DFT (LDA) gives BaSrRuO4 [#107] an electronic DOS in a window of about ±0.4 eV centered on the Fermi energy of 0.478 states/eV per atom. PET-OMat-S+D3(BJ) (machine-learned potential) gives a two-dimensional crystal of HfSnS2Se2 [#6] (layer number N = 1) a cleavage energy of 0.3 J/m^2. MACE-MPA-0 (machine-learned potential) gives Se substituting for P in LaRu2P2 [I4/mmm] (1 in 10) an energy of substitution of 0.9 eV. RPBE predicts that MnP-type NiSi [Pnma] has an electronic DOS in a window of about ±0.4 eV centered on the Fermi energy of 0.292 states/eV per atom. DFT (LDA) gives orthorhombic platinum silicide [#62] (-2% biaxial strain in the (001) plane) an electronic DOS in a window of about ±0.4 eV centered on the Fermi energy of 0.243 states/eV per atom. DFT-PBE gives GaAlP2 [R3m] a cell length a of 3.894 Å, a length of lattice vector c of 19.07 Å, a theoretical density of 3.157 g/cm3, a ⟨dNN⟩ of 2.382 Å and a shortest nearest-neighbor distance of 2.381 Å. rSCAN predicts that Ta at the Mo position (Ta(Mo)) (next to 6 Mo and 2 W) in ordered W0.25Mo0.75 [#71] (doped with 16.7% tantalum) has an electronic DOS in a window of about ±0.4 eV centered on the Fermi energy of 0.482 states/eV per atom. DFT-PBEsol gives the (11-20) surface of CrMo3C2N2 [#187] (7.1 Å thick) (remark: doubtful) an electronic DOS in a window of about ±0.2 eV centered on the Fermi energy of 0.590 states/eV per atom. RPBE gives the (001) surface of monoclinic copper(II) fluoride (7.0 Å thick) (remark: doubtful: it includes the strain energy of another functional's geometry) a surface formation energy of 0.3 J/m^2. PBE+D3(BJ) gives a sheet of WMoS4 [Pmmn] (2 layers) a calculated band gap of 1.2 eV. As measured, WMoS4 (alloy, P63/mmc) has a band gap of 2.2 eV (1 layer, 300 K, scanning tunnelling spectroscopy). PET-MAD-S 1.6 (machine-learned potential) gives Al at the Si position (Al(Si)) in ordered Ge0.75Si0.25 [#115] (substitution level 1/8) an energy of substitution of 0.0 eV. DFT-PBEsol gives the (110) surface of ordered CdS0.5Se0.5 [#123] (11.0 Å thick) a ⟨dNN⟩ of 2.682 Å, a vertical distance between the film's topmost and bottommost nuclei of 8.740 Å and a shortest nearest-neighbor distance of 2.588 Å. HSE06@PBE gives the (11-20) surface of LuYO3 [#156] (7.2 Å thick) an E_vac − E_CBM of 1.5 eV. DFT-PBE gives a rubidium-on-potassium substitution in tetragonal KNaMg2F6 [P4/mmm, #123] (1-in-4 replacement) (remark: doubtful: it includes the strain energy of another functional's geometry) an energy of substitution of 0.2 eV. DFT-PBEsol predicts that a neutral O vacancy (site 2 of 2) in Cu2InScO4 [P-3m1] (32-atom cell) has a displacement d_max of the most displaced host atom of 0.321 Å. DFT-PBEsol gives fluorite-type platinum dialuminide an electronic DOS in a window of about ±0.2 eV centered on the Fermi energy of 0.396 states/eV per atom and a Fermi-surface average of vF of 9.912 10⁵ m/s.